DFT results

Crystal & Space group & System & Theory & Remark & Result & lab value \\
\hline
orthorhombic C2N2Te2 & P212121 & at 1 gigapascals & r2SCAN+D3(BJ) & - & atomic volume 21.9 A^3/atom & - \\
fcc Fe & Fm-3m & - & MEAM (force field) & - & atomic volume 11.8 A^3/atom & volume = 11.58 Å³/atom (diffraction) \\
tetragonal Pt9FeMo2 & P4/mmm & - & r2SCAN+rVV10 & - & D(E) averaged from about 0.4 eV below to about 0.4 eV above EF 0.928 states/eV per atom; near-EF spin polarization 6.46 %; maximum site-projected spin moment 3.610 μB & - \\
Ti2FeAuCo2Al2 & P-4m2 & - & GGA-PBEsol & not the ground state & formation energy -0.53 eV/atom & - \\
monoclinic Sn4SbAs2 & C2 & - & GGA-PBEsol & - & mass density 6.027 g/cm³; average nearest-neighbor distance 2.732 Å & - \\
InGa6P4As3 & R3m & - & HLE17 & - & directionally averaged hole effective mass (harmonic mean) 0.218 mₑ & - \\
monoclinic Al4CdSbAs3Se & Pm & biaxially strained by +0.75% in the (100) plane & MS2 & - & computed Eg 1.35 eV & - \\
rhombohedral B3Al5As3Bi5 & R3m & in the B3Al5As3Sb5 lattice & HSE06 hybrid DFT & - & D(E) averaged from about 0.4 eV below to about 0.4 eV above EF 0.069 states/eV per atom & - \\